First-principles data

r²SCAN gives intermetallic KNa2Bi (#225) a mean atomic volume of 30.4 A^3/atom.

r2SCAN+rVV10 predicts that In2SbTe (P4/mmm) has a mean atomic volume of 28.5 A^3/atom.

r²SCAN predicts that intermetallic SrLa4Pt4 (#87) has a mean atomic volume of 30.8 A^3/atom.

r²SCAN predicts that chromium germanium carbide MAX phase (#194) has a mean atomic volume of 11.9 A^3/atom.

r²SCAN gives intermetallic Li5Ir3 (#69) a mean atomic volume of 13.5 A^3/atom.

r2SCAN+rVV10 predicts that ScInS3 (Cmc21) has a mean atomic volume of 23.3 A^3/atom.

Experiment gives ScVO4 (I41/amd) a volume of 11.79 Å³/atom (296 K, diffraction). PBE0 predicts that scheelite scandium vanadate has a mean atomic volume of 10.4 A^3/atom.

r²SCAN gives Ag4ZnGa (Pnma) a mean atomic volume of 16.4 A^3/atom.

r²SCAN predicts that intermetallic Hf2Be2Ga (#127) has a mean atomic volume of 14.9 A^3/atom.

HSE06 gives Mg2SnGeP4 (#82) a mean atomic volume of 23.5 A^3/atom.

r²SCAN predicts that Heusler Pd2MnGe (Fm-3m) has a mean atomic volume of 14.8 A^3/atom.

Measurements on BaMo2TeO9 (P21) find a volume of 14.07 Å³/atom (293 K, diffraction). r2SCAN+rVV10 predicts that beta-BaMo2TeO9 has a mean atomic volume of 13.8 A^3/atom.

r2SCAN+rVV10 gives NbPd2Te3 (P21/m) a mean atomic volume of 24.6 A^3/atom.

r2SCAN+U gives CoIn11W12O48 (cobalt indium tungsten oxide) (#65) a mean atomic volume of 12.0 A^3/atom.

r²SCAN gives PbSi7 (lead silicide) (#215) a mean atomic volume of 22.1 A^3/atom.

r2SCAN+rVV10 predicts that Bi4As2S3 (#12) has a mean atomic volume of 27.3 A^3/atom.